Calculated properties

[PET-OMAD-S (machine-learned potential)] chalcopyrite-type ZnGeP₂: average κ_L at 300 K = 40.66 W m⁻¹ K⁻¹, phonon thermal conductivity perpendicular to the c-axis at 300 K = 40.95 W m⁻¹ K⁻¹, lattice contribution to the c-axis thermal conductivity at 300 K = 40.09 W m⁻¹ K⁻¹, isotopically pure lattice thermal conductivity κ_pure at 300 K, averaged over x, y and z = 45.43 W m⁻¹ K⁻¹ [experiment: thermal conductivity = 0.35 W/(cm K), or 35 W/(m K) (chalcopyrite, single crystal), thermal conductivity = 35 W/(m K) (in the basal plane, 300 K), thermal conductivity = 36 W/(m K) (along c, 300 K)]
[PET-OMat-S (machine-learned potential)] GaAl₂As₃ in P6₃mc: average κ_L at 300 K = 32.31 W m⁻¹ K⁻¹, phonon thermal conductivity perpendicular to the c-axis at 300 K = 35.63 W m⁻¹ K⁻¹, lattice contribution to the c-axis thermal conductivity at 300 K = 25.67 W m⁻¹ K⁻¹, isotopically pure lattice thermal conductivity κ_pure at 300 K, averaged over x, y and z = 32.65 W m⁻¹ K⁻¹
[r²SCAN] NaLaTe₂ in R3m: average κ_L at 300 K = 1.478 W m⁻¹ K⁻¹, phonon thermal conductivity perpendicular to the c-axis at 300 K = 1.861 W m⁻¹ K⁻¹, lattice contribution to the c-axis thermal conductivity at 300 K = 0.712 W m⁻¹ K⁻¹, isotopically pure lattice thermal conductivity κ_pure at 300 K, averaged over x, y and z = 1.485 W m⁻¹ K⁻¹
[PET-MAD-S 1.6 (machine-learned potential)] cubic CaF₂: average κ_L at 300 K = 8.657 W m⁻¹ K⁻¹, isotopically pure lattice thermal conductivity κ_pure at 300 K, averaged over x, y and z = 8.695 W m⁻¹ K⁻¹ [experiment: thermal conductivity = 10 W/(m K) (cubic)]
[PET-OMat-S (machine-learned potential)] h-MgO in P63/mmc, at 2 GPa: average κ_L at 300 K = 74.38 W m⁻¹ K⁻¹, phonon thermal conductivity perpendicular to the c-axis at 300 K = 53.27 W m⁻¹ K⁻¹, lattice contribution to the c-axis thermal conductivity at 300 K = 116.6 W m⁻¹ K⁻¹, isotopically pure lattice thermal conductivity κ_pure at 300 K, averaged over x, y and z = 80.23 W m⁻¹ K⁻¹ [experiment: MgO (Fm-3m) at ambient pressure: thermal conductivity = 37.7 W/(m K) (298 K), thermal conductivity = 36 W/(m K) (approximate value); MgO (cubic, Fm-3m) at ambient pressure: thermal conductivity = 37.7 W/(m K) (311 K)]
[PET-OMAD-S+D3(BJ) (machine-learned potential)] MgBr2 in P63mc: average κ_L at 300 K = 4.601 W m⁻¹ K⁻¹, phonon thermal conductivity perpendicular to the c-axis at 300 K = 6.401 W m⁻¹ K⁻¹, lattice contribution to the c-axis thermal conductivity at 300 K = 0.999 W m⁻¹ K⁻¹, isotopically pure lattice thermal conductivity κ_pure at 300 K, averaged over x, y and z = 4.668 W m⁻¹ K⁻¹
[PET-OMat-S+D3(BJ) (machine-learned potential)] wurtzite CdS: average κ_L at 300 K = 12.82 W m⁻¹ K⁻¹, phonon thermal conductivity perpendicular to the c-axis at 300 K = 12.02 W m⁻¹ K⁻¹, lattice contribution to the c-axis thermal conductivity at 300 K = 14.42 W m⁻¹ K⁻¹, isotopically pure lattice thermal conductivity κ_pure at 300 K, averaged over x, y and z = 13.47 W m⁻¹ K⁻¹ [experiment: thermal conductivity = 20 W/(m K) (300 K, approximate), thermal conductivity = 14 W/(m K) (greenockite, in the basal plane), thermal conductivity = 16 W/(m K) (greenockite, along c)]
[r²SCAN] Li₃VSe₄ in P-43m: average κ_L at 300 K = 1.144 W m⁻¹ K⁻¹, isotopically pure lattice thermal conductivity κ_pure at 300 K, averaged over x, y and z = 1.158 W m⁻¹ K⁻¹
[r²SCAN] hexagonal LiO in P6₃/mmc, +1.6% biaxial strain in the (10-10) plane: average κ_L at 300 K = 5.831 W m⁻¹ K⁻¹, phonon thermal conductivity perpendicular to the c-axis at 300 K = 6.224 W m⁻¹ K⁻¹, lattice contribution to the c-axis thermal conductivity at 300 K = 5.045 W m⁻¹ K⁻¹, isotopically pure lattice thermal conductivity κ_pure at 300 K, averaged over x, y and z = 5.888 W m⁻¹ K⁻¹
[GGA-PBEsol] rock-salt NaCl: average κ_L at 300 K = 5.196 W m⁻¹ K⁻¹, isotopically pure lattice thermal conductivity κ_pure at 300 K, averaged over x, y and z = 5.294 W m⁻¹ K⁻¹ [experiment: thermal conductivity = 6.4 W/(m K) (300 K)]
[r²SCAN] Mg₂ZnO₃ in P4/nmm: average κ_L at 300 K = 15.12 W m⁻¹ K⁻¹, phonon thermal conductivity perpendicular to the c-axis at 300 K = 17.38 W m⁻¹ K⁻¹, lattice contribution to the c-axis thermal conductivity at 300 K = 10.62 W m⁻¹ K⁻¹, isotopically pure lattice thermal conductivity κ_pure at 300 K, averaged over x, y and z = 15.56 W m⁻¹ K⁻¹
[PET-OMat-S (machine-learned potential)] RuAsSe in P21/c: average κ_L at 300 K = 26.20 W m⁻¹ K⁻¹, isotopically pure lattice thermal conductivity κ_pure at 300 K, averaged over x, y and z = 28.57 W m⁻¹ K⁻¹
[r²SCAN] CsKNa₂S₂ in P4mm: average κ_L at 300 K = 0.853 W m⁻¹ K⁻¹, phonon thermal conductivity perpendicular to the c-axis at 300 K = 1.076 W m⁻¹ K⁻¹, lattice contribution to the c-axis thermal conductivity at 300 K = 0.409 W m⁻¹ K⁻¹, isotopically pure lattice thermal conductivity κ_pure at 300 K, averaged over x, y and z = 0.854 W m⁻¹ K⁻¹
[GGA-PBEsol] high-temperature tetragonal NbPO₅ (remark: doubtful): average κ_L at 300 K = 10.67 W m⁻¹ K⁻¹, phonon thermal conductivity perpendicular to the c-axis at 300 K = 12.69 W m⁻¹ K⁻¹, lattice contribution to the c-axis thermal conductivity at 300 K = 6.629 W m⁻¹ K⁻¹, isotopically pure lattice thermal conductivity κ_pure at 300 K, averaged over x, y and z = 10.69 W m⁻¹ K⁻¹
[r²SCAN] wurtzite GaN in P6₃mc: average κ_L at 300 K = 237.1 W m⁻¹ K⁻¹, phonon thermal conductivity perpendicular to the c-axis at 300 K = 238.5 W m⁻¹ K⁻¹, lattice contribution to the c-axis thermal conductivity at 300 K = 234.2 W m⁻¹ K⁻¹, isotopically pure lattice thermal conductivity κ_pure at 300 K, averaged over x, y and z = 326.6 W m⁻¹ K⁻¹ [experiment: thermal conductivity = 210 W/(m K) (300 K), thermal conductivity = 2 W/(cm K) (single crystal, 1e+18 carriers per cm³, in the basal plane, 298 K, n-type, laser flash), thermal conductivity = 2 W/(cm K) (single crystal, 1e+18 carriers per cm³, along c, 298 K, n-type, laser flash)]
[PET-OMat-S (machine-learned potential)] AlTaO₄ in P2/c: average κ_L at 300 K = 9.546 W m⁻¹ K⁻¹, isotopically pure lattice thermal conductivity κ_pure at 300 K, averaged over x, y and z = 9.553 W m⁻¹ K⁻¹ [experiment: AlTaO4 (C2/m): thermal conductivity = 3.9 W/(m K) (polycrystal, 94.5% dense, 298 K, laser flash with DSC heat capacity)]
[PET-OMat-S (machine-learned potential)] Ge₂SiN₄ in Fd-3m, +1% biaxial strain in the (111) plane: average κ_L at 300 K = 33.71 W m⁻¹ K⁻¹, phonon thermal conductivity perpendicular to the c-axis at 300 K = 33.30 W m⁻¹ K⁻¹, lattice contribution to the c-axis thermal conductivity at 300 K = 34.54 W m⁻¹ K⁻¹, isotopically pure lattice thermal conductivity κ_pure at 300 K, averaged over x, y and z = 35.68 W m⁻¹ K⁻¹
[PET-MAD-S 1.6 (machine-learned potential)] Cd₆Te₅Se in P31m: average κ_L at 300 K = 3.304 W m⁻¹ K⁻¹, phonon thermal conductivity perpendicular to the c-axis at 300 K = 3.152 W m⁻¹ K⁻¹, lattice contribution to the c-axis thermal conductivity at 300 K = 3.608 W m⁻¹ K⁻¹, isotopically pure lattice thermal conductivity κ_pure at 300 K, averaged over x, y and z = 3.329 W m⁻¹ K⁻¹
[PET-OMat-S (machine-learned potential)] Mg₂SSe in R-3m: average κ_L at 300 K = 4.544 W m⁻¹ K⁻¹, phonon thermal conductivity perpendicular to the c-axis at 300 K = 4.392 W m⁻¹ K⁻¹, lattice contribution to the c-axis thermal conductivity at 300 K = 4.849 W m⁻¹ K⁻¹, isotopically pure lattice thermal conductivity κ_pure at 300 K, averaged over x, y and z = 4.647 W m⁻¹ K⁻¹
[r²SCAN] chalcopyrite-type CuPN₂, +2.25% uniaxial strain along [110] (remark: doubtful: two programs disagree under PBEsol): average κ_L at 300 K = 11.36 W m⁻¹ K⁻¹, phonon thermal conductivity perpendicular to the c-axis at 300 K = 10.79 W m⁻¹ K⁻¹, isotopically pure lattice thermal conductivity κ_pure at 300 K, averaged over x, y and z = 11.39 W m⁻¹ K⁻¹
[PET-OMat-S (machine-learned potential)] AlBN₂ in Pmc2₁: average κ_L at 300 K = 52.10 W m⁻¹ K⁻¹, isotopically pure lattice thermal conductivity κ_pure at 300 K, averaged over x, y and z = 52.87 W m⁻¹ K⁻¹
[PET-OMAD-S (machine-learned potential)] β-Ga2O3 in C2/m, -1.5% biaxial strain in the (010) plane: average κ_L at 300 K = 16.32 W m⁻¹ K⁻¹, isotopically pure lattice thermal conductivity κ_pure at 300 K, averaged over x, y and z = 16.49 W m⁻¹ K⁻¹ [experiment: unstrained Ga2O3 (β, C2/m): thermal conductivity = 0.2 W/(cm K)]
[r²SCAN] Mg₅ZnO₆ in P-6m2, at 4 GPa: average κ_L at 300 K = 35.23 W m⁻¹ K⁻¹, phonon thermal conductivity perpendicular to the c-axis at 300 K = 33.87 W m⁻¹ K⁻¹, lattice contribution to the c-axis thermal conductivity at 300 K = 37.97 W m⁻¹ K⁻¹, isotopically pure lattice thermal conductivity κ_pure at 300 K, averaged over x, y and z = 37.02 W m⁻¹ K⁻¹
[r²SCAN] 2H-CuGaO₂ in P6₃/mmc: average κ_L at 300 K = 31.44 W m⁻¹ K⁻¹, phonon thermal conductivity perpendicular to the c-axis at 300 K = 24.67 W m⁻¹ K⁻¹, lattice contribution to the c-axis thermal conductivity at 300 K = 44.98 W m⁻¹ K⁻¹, isotopically pure lattice thermal conductivity κ_pure at 300 K, averaged over x, y and z = 31.98 W m⁻¹ K⁻¹
[PET-MAD-S 1.6 (machine-learned potential)] AlB₄N₅ in I-4m2, at 5 GPa: average κ_L at 300 K = 303.7 W m⁻¹ K⁻¹, phonon thermal conductivity perpendicular to the c-axis at 300 K = 375.4 W m⁻¹ K⁻¹, isotopically pure lattice thermal conductivity κ_pure at 300 K, averaged over x, y and z = 360.7 W m⁻¹ K⁻¹
[GGA-PBEsol] ScAlN₂ in Pmm2 (remark: doubtful): average κ_L at 300 K = 10.12 W m⁻¹ K⁻¹, isotopically pure lattice thermal conductivity κ_pure at 300 K, averaged over x, y and z = 10.12 W m⁻¹ K⁻¹
[PET-OMAD-S (machine-learned potential)] Al₅P₄As in I-4m2, -3.6% uniaxial strain along [100]: average κ_L at 300 K = 38.56 W m⁻¹ K⁻¹, phonon thermal conductivity perpendicular to the c-axis at 300 K = 44.52 W m⁻¹ K⁻¹, isotopically pure lattice thermal conductivity κ_pure at 300 K, averaged over x, y and z = 38.56 W m⁻¹ K⁻¹
[PET-MAD-S 1.6 (machine-learned potential)] AlN in P42/mnm: average κ_L at 300 K = 205.1 W m⁻¹ K⁻¹, phonon thermal conductivity perpendicular to the c-axis at 300 K = 174.6 W m⁻¹ K⁻¹, lattice contribution to the c-axis thermal conductivity at 300 K = 266.1 W m⁻¹ K⁻¹, isotopically pure lattice thermal conductivity κ_pure at 300 K, averaged over x, y and z = 205.3 W m⁻¹ K⁻¹ [experiment: AlN (2H, P63mc): thermal conductivity = 2.85 W/(cm K); AlN (hexagonal, P63mc): thermal conductivity = 285 W/(m K); AlN (phase not stated): thermal conductivity = 181 W/(m K) (ceramic, sintered with 8% YF3, yttrium aluminate second phase)]
[PET-OMat-S+D3(BJ) (machine-learned potential)] ScGaN₂ in R-3m, -1% uniaxial strain along [0001]: average κ_L at 300 K = 11.89 W m⁻¹ K⁻¹, phonon thermal conductivity perpendicular to the c-axis at 300 K = 12.50 W m⁻¹ K⁻¹, lattice contribution to the c-axis thermal conductivity at 300 K = 10.66 W m⁻¹ K⁻¹, isotopically pure lattice thermal conductivity κ_pure at 300 K, averaged over x, y and z = 11.96 W m⁻¹ K⁻¹
[GGA-PBEsol] Hf₂SiGeO₈ in I-4m2: average κ_L at 300 K = 12.51 W m⁻¹ K⁻¹, phonon thermal conductivity perpendicular to the c-axis at 300 K = 12.42 W m⁻¹ K⁻¹, lattice contribution to the c-axis thermal conductivity at 300 K = 12.68 W m⁻¹ K⁻¹, isotopically pure lattice thermal conductivity κ_pure at 300 K, averaged over x, y and z = 12.58 W m⁻¹ K⁻¹
[GGA-PBEsol] Hg₄ZnSe₅ in R3m (remark: doubtful: two programs disagree under PBEsol): average κ_L at 300 K = 0.934 W m⁻¹ K⁻¹, phonon thermal conductivity perpendicular to the c-axis at 300 K = 1.075 W m⁻¹ K⁻¹, lattice contribution to the c-axis thermal conductivity at 300 K = 0.654 W m⁻¹ K⁻¹
[PET-OMat-S (machine-learned potential)] Zn₃S₂Te in I-4m2, -1.5% uniaxial strain along [001]: average κ_L at 300 K = 8.984 W m⁻¹ K⁻¹, phonon thermal conductivity perpendicular to the c-axis at 300 K = 10.28 W m⁻¹ K⁻¹, isotopically pure lattice thermal conductivity κ_pure at 300 K, averaged over x, y and z = 9.330 W m⁻¹ K⁻¹